Computed values

C15 ScIr2 by optB88-vdW => a 7.400 Å; vs measured: a = 7.347 Å (C15)
GdAg2 (I4/mmm) by DFT (PBEsol) => formation energy per atom -0.3 eV/atom
Zr2Ag (I4/mmm) by BEEF-vdW, with its ensemble's spread => formation energy per atom -0.1 eV/atom
corundum-type Mg4Ta2O9, single point on the r2SCAN geometry by QSGW => computed band gap 8.2 eV
hexagonal PtPb by RPBE => mean atomic volume 24 Å^3/atom; vs measured: volume 21.49 Å³/atom (diffraction)
Pb3Bi(PO4)3 (Cc) by r²SCAN+rVV10 => binding energy per atom relative to free atoms 5.10 eV/atom
BaB6 (Pm-3m), using the HSE06-relaxed structure by QSGW with the vertex => computed band gap 0.7 eV
Nb2AlC MAX phase (P63/mmc) by r²SCAN0 => mean atomic volume 14 Å^3/atom
GdRh (Pm-3m) by BEEF-vdW => formation energy per atom -0.8 eV/atom; vs measured: formation enthalpy -140 kJ/mol, or -0.75 eV/atom (298 K, high temperature calorimetry)
orthorhombic PdSe2 by r²SCAN+D3 => a 5.765 Å, b-axis lattice constant 5.892 Å, c 7.722 Å; vs measured: a = 5.741, b = 5.866, c = 7.691 Å (powder, on the paper's own axes)
BaMn2As2 (I4/mmm) by revTPSS => mean atomic volume 22 Å^3/atom
Rb(H2SeO3)(HSeO3) (P212121) by PBE0 => computed band gap 6.5 eV; vs measured: optical gap 4.84 eV (single crystal, 293 K, optical absorption edge)
Cs2AgVS4 (Fddd) by BEEF-vdW => formation energy per atom -1.0 eV/atom
Co3O4 (Fd-3m) by optB88-vdW => formation energy per atom -1.3 eV/atom; vs measured: formation enthalpy -854 kJ/mol (298 K)
orthorhombic ZnGeN2 (Pna21) by DFT (r2SCAN) => computed band gap 2.2 eV; vs measured: band gap 3.2 eV (powder, diffuse reflectance at room temperature)
orthorhombic perovskite SmScO3 by r²SCAN+rVV10 => elastic tensor component C33 300 GPa, elastic tensor component C44 90.1 GPa, elastic tensor component C66 110 GPa
Rb5Li6B11O22 (C2), single point on the r2SCAN geometry by B3LYP => computed minimum vertical gap between the valence and conduction bands 6.54 eV
Li2CdGeS4 (Pmn21), on the r2SCAN structure by G0W0 from PBE => computed minimum vertical gap between the valence and conduction bands 3.80 eV; vs measured: band gap 3.15 eV
blythite (Mn5Si3O12) by DFT-LDA => bulk modulus B_0 155 GPa; vs measured: bulk modulus 151.6 GPa (garnet (blythite), isothermal, high-pressure X-ray diffraction)
Cs2PdSe8 (I41/acd) by hybrid DFT (HSE06) => mean atomic volume 36 Å^3/atom
otavite (CdCO3) (R-3c) by r²SCAN, Reuss's bound, as under hydrostatic pressure => bulk modulus B_0 98 GPa; vs measured: bulk modulus 97 GPa
Si2ON2 (Cmc21) by optB86b-vdW => bulk modulus B_0 113 GPa
MnSn2 (I4/mcm) by rVV10 => m_spin(Mn) 2.46 Bohr magnetons; vs measured: ordered moment 2.36 μB (CuAl2 (C16) type, for Mn, 77 K, neutron diffraction)
orthorhombic I (Cmce), r2SCAN+rVV10 optimized structure by G0W0 from r²SCAN, plus r²SCAN's shift by spin-orbit coupling => computed minimum vertical gap between the valence and conduction bands 2.11 eV; vs measured: band gap 1.3 eV
Heusler Ni2HfAl (Fm-3m) by HSE06+D3 => mean atomic volume 13 Å^3/atom
bixbyite Sc2O3 by RPBE => G_iso 76.6 GPa, effective isotropic Young modulus Y 197 GPa, polycrystalline Poisson's ratio ν 0.288, elastic tensor component C11 252 GPa, elastic tensor component C12 106 GPa, elastic tensor component C13 106 GPa; vs measured: shear modulus 90 GPa (cubic, 293 K), Young's modulus 200 GPa (cubic), Poisson's ratio 0.288 (polycrystal, 99.8% dense, ultrasonic pulse-echo)
YNi2B2C (I4/mmm) by revPBE+D3 => bulk modulus B_0 196 GPa; vs measured: bulk modulus 180 GPa (body-centred tetragonal borocarbide, single crystal, resonant ultrasound spectroscopy)
beta-K2SO4-type Tl2SeO4 by DFT (PBEsol) (remark: it relaxed far from the starting structure) => mean atomic volume 19 Å^3/atom; vs measured: volume 18.91 Å³/atom (diffraction)
K2B4O7 (P-1) by B3LYP => computed minimum vertical gap between the valence and conduction bands 6.74 eV
rock-salt LuN by DFT (PBEsol) => formation energy per atom -1.9 eV/atom; vs measured: formation enthalpy -72.2 kcal/mol (NaCl type)
chalcopyrite CdSiAs2, single point on the r2SCAN geometry by HSE06, changed by as much as spin-orbit coupling changes the semilocal one => computed band gap 1.4 eV; vs measured: band gap 1.6 eV
fluorite ZrO2 by optB86b-vdW => TO phonon wavenumber at the Brillouin zone centre 245 cm-1; vs measured: zone-centre TO phonon 354 cm⁻¹ (fluorite)